| Compound | Space group | System | Theory | Remark | Result | experiment |
|---|---|---|---|---|---|---|
| MnPtSb | F4̄3m | neutral Mn vacancy, 24-atom supercell, elemental reference states | MACE-MPA-0 (machine-learned potential) | - | formation energy 0.77 eV | - |
| CuGaSeTe | Cc | (010) facet, thickness t = 12.3 Å | PBE | - | calculated smallest direct gap 0.883 eV | CuGaSeTe (I-42d): band gap = 1.5 eV (film, optical transmittance and reflectance) |
| ZrSnS₄ | P2/m | 2D slab, 1-layer slab | rev-vdW-DF2 | - | cleavage energy 0.35 J/m² | - |
| Hf2Ti2CN3 | R-3m | (11-20) surface, 7.8 Å film | r2SCAN | doubtful: it includes the strain energy of another functional's geometry | surface energy 3.07 J/m² | - |
| α-GeTe | R3m | neutral Ge-on-Te antisite defect, 32-atom supercell at +1.6% equibiaxial strain parallel to (0001), Ge-rich growth conditions | SCAN | doubtful: it includes the strain energy of another functional's geometry | formation energy 1.44 eV | - |
| GeFe₂O₄ | I4₁/amd | Al-on-Ge substitution, 1 out of 4 | LDA | - | density of states within about 0.4 eV of the Fermi level 0.492 states/eV per atom; spin polarisation near the Fermi level -75.04 %; net spin moment of the cell 33 μB; largest spin moment on one atom 3.596 μB | - |
| ordered NaCl₀.₇₅Br₀.₂₅ | Immm | Se-on-Cl substitution (site 1 of 2), 8.33% Se doping, -0.75% biaxial strain in the (100) plane | PBE | - | net spin moment of the cell 1 μB; largest spin moment on one atom 0.339 μB | - |
| HfZrTi₂Si₈ | Cm | neutral native Hf interstitial, 24-atom supercell, elemental reference states | PET-OMAD-S (machine-learned potential) | doubtful: a label or description may not fit the structure that was computed | formation energy 3.65 eV | - |